Formula & Symmetry & System & Functional & Remark & Result & measured \\
\hline
LaNO$_2$Zr & I2$_1$2$_1$2$_1$, No. 24 & - & DFT (PBEsol) & - & hole conductivity effective mass (directional harmonic mean) 1.180 m₀ & - \\
β-dimolybdenum nitride & - & uniaxial [110] strain of +1.6% & DFT (PBEsol) & - & volume per atom 12 Å^3/atom & unstrained Mo2N (I41/amd): volume = 11.76 Å³/atom (diffraction) \\
Fe2Ir & Cmcm & - & MACE-MPA-0 (machine-learned potential) & not the ground state & isotropic shear modulus μ (Hill approximation) 59.59 GPa; modulus of elasticity (Hill average) 153.8 GPa; Poisson's ratio ν$_H$ in the Hill approximation 0.290; isotropic aggregate V$_P$ 3.925 km/s; shear sound speed (polycrystalline) 2.134 km/s; Debye temperature (elastic) 302.6 K & - \\
FeNbO$_6$Ta & Cm, No. 8 & magnetic ordering: 120° spiral & DFT (PBEsol) & - & mean nearest-neighbor separation 1.875 Å & - \\
ScInN2 & R-3m & - & PET-MAD-S 1.6 (machine-learned potential) & - & E$_f$ -1.1 eV/atom & - \\
CaAgSn2 & P4/nmm & - & r2SCAN meta-GGA & - & lowest optical phonon frequency at Γ (imaginary shown as negative) 25.10 1/cm & - \\
PdV$_5$ & C2/m, No. 12 & under biaxial strain of -1.5% in the (001) plane & optPBE-vdW & - & electronic density of states near the Fermi level (within about 0.2 eV) 0.932 states/eV per atom & - \\
C5H13Cl3N2Zn & P21 & at 6 GPa & HSE06+D3 & - & theoretical lowest direct bandgap 7.108 eV & - \\
CrO$_6$PbSnSr & F$\bar{4}$3m, No. 216 & - & r2SCAN meta-GGA & doubtful: the average over energy may be far from the value at the Fermi level itself, and can even change the other way & electronic density of states near the Fermi level (within about 0.2 eV) 0.415 states/eV per atom & - \\
Ge$_4$Nb$_3$VY$_2$ & C222, No. 21 & - & PET-OMat-S (machine-learned potential) & - & incompressibility 121 GPa & - \\
anhydrous phase B (Mg$_{14}$O$_{24}$Si$_5$) & - & under biaxial strain of +2% in the (001) plane & DFT (PBEsol) & - & volume per atom 10 Å^3/atom & unstrained Mg14O24Si5 (Pbam): volume = 9.72 Å³/atom (diffraction) \\
AgBr & P63mc & at 3 GPa & DFT (PBEsol) & - & volume per atom 27 Å^3/atom & AgBr (Fm-3m) at ambient pressure: volume = 24.07 Å³/atom (diffraction) \\
NbS$_4$Ta & Pm, No. 6 & - & vdW-DF-cx & - & electronic density of states near the Fermi level (within about 0.4 eV) 0.658 states/eV per atom & - \\
manganese ditelluride (MnTe$_2$) & P$\bar{3}$m1, No. 164 & - & r2SCAN+rVV10 & - & density 6.507 g/cc; mean nearest-neighbor separation 2.720 Å; cell parameter a 3.929 Å; unit-cell edge length c 5.919 Å; shortest Mn–X distance (X any atom) 2.720 Å & MnTe2 (Pa-3): density = 6.15 g/cm³ (from lattice constant) \\
C$_{16}$H$_8$F$_6$O$_6$S$_2$ & P$\bar{1}$, No. 2 & - & RS-DDH & - & theoretical lowest direct bandgap 4.360 eV & - \\
Br$_2$Cl$_4$Rb$_2$Te & I4/mmm, No. 139 & - & DFT-LDA & - & effective mass of electrons 0.54 m₀ & - \\